Calculated properties

DSH run on ScNbO4 in C2/m finished: calculated band gap = 6.22 eV [expt.: ScNbO4 (monoclinic wolframite-type, P2/c): band gap = 4.8 eV (powder, UV-vis diffuse reflectance)]
DFT (r2SCAN) run on CdSnSe2 in P4/mmm (remark: without LO-TO splitting) finished: highest zone-center phonon = 124 cm-1
DFT-PBEsol run on NaSr2LiCl6 in R3 finished: calculated smallest direct gap = 5.351 eV
hybrid DFT (HSE06) run on NaICl2 in C2/c finished: calculated band gap = 2.78 eV
DFT-PBEsol run on W3SiGe5 in C2, [001], [010] shear strain component = +3.6% finished: lowest optical phonon at the zone centre (negative if imaginary) = 113.1 cm⁻¹
r²SCAN+rVV10 run on HfMoNiSi2 in I-4m2 finished: density of states within about 0.2 eV of the Fermi level = 0.610 states/eV per atom
DFT-PBEsol run on MgPt2In in Cmcm finished: bulk modulus = 153 GPa
DFT (r2SCAN) run on Zr6NiIn2 in P-62m finished: lowest optical phonon at the zone centre (negative if imaginary) = 74.30 cm⁻¹
AM05 run on Hf2TiV6Mn3 in Immm (remark: doubtful: it includes the strain energy of another functional's geometry) finished: formation energy = -0.08 eV/atom
DFT-PBEsol run on Cs2La2SSe3 in P3m1, +1.5% (0001) biaxial strain, out-of-plane dimension fixed finished: lowest optical phonon at the zone centre (negative if imaginary) = 30.04 cm⁻¹, mean electronic relative permittivity = 5.274, long-wavelength refractive index (mean over directions) = 2.297, birefringence (extraordinary less ordinary index) = -0.217
SevenNet-l3i5 (machine-learned potential) run on CdAs2PbO6 in R3 (remark: without LO-TO splitting) finished: highest zone-center phonon = 674 cm-1
DFT (r2SCAN) run on BaMn2Bi2O in P4/mmm finished: magnetic moment = 0.00 μB/atom
DFT (r2SCAN) run on TaPt in Cmcm finished: lowest optical phonon at the zone centre (negative if imaginary) = 83.74 cm⁻¹
DFT (r2SCAN) run on Cd2Al2O5 in R3m finished: electron effective mass = 0.27 m_e
DFT-PBEsol run on BaSn2Te3 in P-3m1 finished: electron effective mass = 0.17 m_e
PET-OMAD-S (machine-learned potential) run on Y6ZnGeN8 in P-42m finished: bulk modulus = 117 GPa